{"compound": "HfTiSi", "space_group": "#129", "system": "uniaxial strain ∥ [110]: +2.4%, transverse dimensions constant", "method": "hybrid DFT (HSE06)", "calculated band gap [eV]": 0.0}
{"compound": "CsInC2S6", "space_group": "#148", "method": "DFT (r2SCAN)", "hole mass (harmonic mean over directions) [m_e]": 1.471}
{"compound": "W4Nb3", "space_group": "#160", "method": "SOGGA11", "density of states within about 0.2 eV of the Fermi level [states/eV per atom]": 0.504}
{"compound": "BaMoSe4", "space_group": "#88", "method": "PET-OMat-S (machine-learned potential)", "remark": "without LO-TO splitting", "top optical phonon [cm-1]": 345}
{"compound": "KLi2As", "space_group": "#166", "method": "PET-OMAD-S+D3(BJ) (machine-learned potential)", "volume [Å³/atom]": 21}
{"compound": "Pd2AuGaSn", "space_group": "#156", "method": "MACE-MPA-0 (machine-learned potential)", "remark": "without LO-TO splitting", "top optical phonon [cm-1]": 188}
{"compound": "V2PdN", "space_group": "P63/mmc", "system": "on the lattice of Ti2PdN", "method": "vdW-DF-cx", "density of states within about 0.2 eV of the Fermi level [states/eV per atom]": 0.720}
{"compound": "AlN", "space_group": "#225", "system": "uniaxially strained by -0.8% along [111]", "experiment": "unstrained AlN (hexagonal): band gap = 6.2 eV (300 K, direct)", "method": "PBE0", "calculated band gap [eV]": 6.7}
{"compound": "hexagonal Li3P", "space_group": "P63/mmc", "system": "at 12 GPa", "method": "HSE06@PBE", "calculated band gap [eV]": 1.0}
{"compound": "LuFe2Si2", "space_group": "#139", "method": "HISS", "density of states within about 0.2 eV of the Fermi level [states/eV per atom]": 0.312}
{"compound": "CaAu2Si2", "space_group": "#139", "method": "PET-OMat-S (machine-learned potential)", "lowest optical phonon at the zone centre (negative if imaginary) [cm⁻¹]": 46.48}
{"compound": "TiIrAl3", "space_group": "P3m1", "method": "r2SCAN+rVV10+SOC", "energy of formation [eV/atom]": -0.5}
{"compound": "Pb4CdS3Se2", "space_group": "#107", "method": "DFT (r2SCAN)", "calculated band gap [eV]": 0.5}
{"compound": "In3AlN3P", "space_group": "#8", "method": "hybrid DFT (HSE06)", "volume [Å³/atom]": 16}
{"compound": "ordered Ta0.25Nb0.75As", "space_group": "#5", "method": "hybrid DFT (HSE06)", "energy of mixing from TaAs and NbAs in the I41md structure [meV/atom]": -1.702}
{"compound": "Sn2PtS4Se2", "space_group": "#12", "system": "under biaxial strain of +1% in the (100) plane, other dimensions fixed", "method": "PET-OMat-S+D3(BJ) (machine-learned potential)", "lowest optical phonon at the zone centre (negative if imaginary) [cm⁻¹]": 55.43}
{"compound": "InSb3Se2Te4", "space_group": "#160", "system": "cell parameters taken from BiSb3Se2Te4", "method": "HSE06+D3(BJ)", "calculated smallest direct gap [eV]": 0.530}
{"compound": "HfNi5", "space_group": "#65", "method": "DFT (r2SCAN)", "density of states within about 0.2 eV of the Fermi level [states/eV per atom]": 1.003}
{"compound": "Pd3TeSe5", "space_group": "P3m1", "system": "on the lattice of Pt3TeSe5", "method": "BEEF-vdW", "density of states within about 0.2 eV of the Fermi level [states/eV per atom]": 0.479}
{"compound": "NaLiCdO2", "space_group": "C2/m", "system": "+0.75% biaxial strain in the (001) plane", "method": "hybrid DFT (HSE06)", "longest distance from Cd to its first shell of neighbours [Å]": 2.156, "strain normal to the (001) plane [%]": -0.602}
{"compound": "Li3PSe4", "space_group": "P-43m", "method": "DFT-LDA", "mean electron mass [m_e]": 0.64}
{"compound": "ordered MnS0.4Te0.6", "space_group": "#160", "system": "cell parameters taken from Zn5S2Te3", "method": "PBEsol+DMFT", "largest lasting moment of a d shell in the paramagnet [μB]": 4.346, "largest instantaneous moment of a d shell [μB]": 4.402}
{"compound": "perovskite KZnF3", "experiment": "volume = 13.29 Å³/atom (diffraction)", "method": "DFT (r2SCAN)", "volume [Å³/atom]": 13}
{"compound": "GePb3C3Sn", "space_group": "R3m", "method": "PET-OMAD-S (machine-learned potential)", "lowest optical phonon at the zone centre (negative if imaginary) [cm⁻¹]": 16.86}
{"compound": "KYIn2Br6", "space_group": "#146", "method": "DFT (PBEsol)", "energy of formation [eV/atom]": -1.5}
{"compound": "Li3SbS4", "space_group": "P-43m", "method": "SCAN+rVV10", "volume [Å³/atom]": 21}
{"compound": "In2Sc3P4N", "space_group": "Cm", "method": "DFT (r2SCAN)", "calculated band gap [eV]": 0.0}
{"compound": "BaPt2Zn3", "space_group": "#191", "method": "DFT-LDA", "energy of formation [eV/atom]": -0.5}
{"compound": "Al2SiTe", "space_group": "#122", "system": "+2.25% shear, axes [001] and [100]", "method": "DFT (r2SCAN)", "energy relative to the unstrained cell [meV/atom]": 1.730, "shear stress [GPa]": 0.933}
{"compound": "RuRh", "space_group": "#187", "method": "DFT (r2SCAN)", "resistivity from phonons at 300 K (in the basal plane) [μΩ cm]": 9.997, "resistivity from phonons at 300 K (along c) [μΩ cm]": 11.25, "electron-phonon coupling constant λ": 0.520, "electrons' mean free path at 300 K [nm]": 5.483}
{"compound": "Cu2GeSSe2", "space_group": "#36", "method": "DFT-LDA", "remark": "doubtful: it includes the strain energy of another functional's geometry", "energy of formation [eV/atom]": -0.3}
{"compound": "Sr2Fe3O5", "space_group": "#65", "method": "DFT (r2SCAN)", "density of states within about 0.2 eV of the Fermi level [states/eV per atom]": 0.206, "spin polarisation near the Fermi level [%]": -63.23, "largest spin moment on one atom [μB]": 3.405}